1. Cd4HgSSe4 (space group #160), +0.8% (0001) biaxial strain: Stillinger-Weber (force field) volume 27.5 Å³ per atom
2. ordered In0.2Ga0.8Sb (space group #44): r2SCAN energy of formation -0.23 eV per atom
3. Fe2CoSi (space group #216), using the Fe2CoGe cell parameters: r2SCAN (remark: without LO-TO splitting) top optical phonon 303 cm⁻¹
4. KSnFI2 (space group #11): r2SCAN theoretical smallest direct gap 2.951 eV
5. ZrMo3CN3 (space group #38): r2SCAN density of states within about 0.2 eV of the Fermi level 0.499 states/eV per atom
6. CsAgF6 (space group #166), at a pressure of 1.5 GPa: DSH theoretical band gap 6.10 eV
7. CV2 (space group #164), +1.2% [11-20] uniaxial strain: PBEsol (remark: doubtful: the cells may differ in a second way, such as a distortion that only some of them made, so their differences needn't come from the stated change) lowest optical phonon at the zone centre (negative if imaginary) 245.2 cm⁻¹
8. L10 PdCu: HISS+SOC density of states within about 0.2 eV of the Fermi level 0.176 states/eV per atom, mean Fermi velocity 11.20 10⁵ m/s
9. FePd2Cu (space group #123), -1.5% [001] uniaxial strain: r2SCAN (remark: without LO-TO splitting) top optical phonon 256 cm⁻¹
10. Sn5Ge4Pb3 (space group #156): r2SCAN lowest optical phonon at the zone centre (negative if imaginary) 20.39 cm⁻¹
11. NbCo3Al2 (space group #123), at a pressure of 5 GPa: SevenNet-0 (machine-learned potential) volume 12.4 Å³ per atom
12. La3Y3Zn3Al2Ga (space group Imm2): r2SCAN+rVV10 (remark: doubtful: it includes the strain energy of another functional's geometry) energy of formation -0.43 eV per atom
13. Ta2Ru2CN3 (space group Pmm2): PBEsol (remark: without LO-TO splitting) top optical phonon 658 cm⁻¹
14. TaW3 (space group #71), +2% (001) biaxial strain: LDA volume 16.1 Å³ per atom
15. GdSbO4 (space group P2/c): CHGNet 0.3.0 (machine-learned potential) lowest optical phonon at the zone centre (negative if imaginary) 85.88 cm⁻¹
16. BaMg2Au (space group #63): PBEsol density 5.862 g/cm³, mean distance to the nearest neighbour 2.944 Å, lattice constant a 4.471 Å, lattice constant b 11.56 Å, lattice constant c 8.398 Å, mean distance from the Ba site to its 13 nearest neighbours 3.604 Å [expt.: a = 4.503, b = 11.839, c = 8.388 Å (single crystal, single-crystal X-ray diffraction, on the paper's own axes)]